Calculated properties

Compound  Space group  Case  Functional  Calculated electronic band gap [eV]  lab value
orthorhombic K$_3$Cs$_3$O$_2$Br$_2$  Fmmm, no. 69  -  DFT-PBE  0.48  -
triclinic Pt$_2$ZnCaF$_{12}$  P$\bar{1}$, no. 2  -  DFT-r2SCAN  2.71  -
cubic GaGe$_3$  Fm$\bar{3}$m, no. 225  -  DFT-PBE  0.00  -
monoclinic HfSSe  C2/m, no. 12  +2.4% [010]/[100] shear strain  GW (G0W0@PBE)  1.04  -
monoclinic ZrI$_4$  C2/c, no. 15  -  DFT (LDA)  1.53  -
Na3As-type Na$_3$Sb  -  -  DFT-PBEsol  0.42  band gap = 1.1 eV (α)
B2AsSb  P-4m2  -  PBE0  2.12  -
trigonal ZnMgAsF  P3m1, no. 156  at 2 GPa  r2SCAN+SOC  0.90  -
HfTiO4  I-4m2  +1.6% biaxial strain in the (001) plane  HSEsol  3.60  HfTiO4 (orthorhombic, Pbcn): optical gap = 3.42 eV (film, as deposited, indirect allowed transition, XPS Hf:Ti 0.48:0.52, optical absorption)
h-BN  P63/mmc  -  PBE0@PBE  5.56  band gap = 6.1 eV (h-BN)
V2W3C2N3  Pm  -1.5% biaxial strain in the (001) plane  DFT-PBEsol  0.00  -
trigonal ordered Mg$_{0.25}$Zn$_{0.75}$O  P3m1, no. 156  -  DFT-r2SCAN  1.68  Mg0.25Zn0.75O (alloy, P63mc): band gap = 3.83 eV (film, optical absorption)
tetragonal Sn$_3$CuO$_4$  P4mm, no. 99  +3% biaxial strain in (001), no Poisson relaxation  r2SCAN+rVV10  0.00  -
Hg2PbS2Se  I-4m2  -  DFT-HSE06  1.10  -
trigonal Ge$_2$Ga$_2$O$_5$  P$\bar{3}$m1, no. 164  -  PBE0  1.84  -
cubic LiAg  Pm$\bar{3}$m, no. 221  with the lattice vectors of AgMg  DFT-PBEsol  0.00  -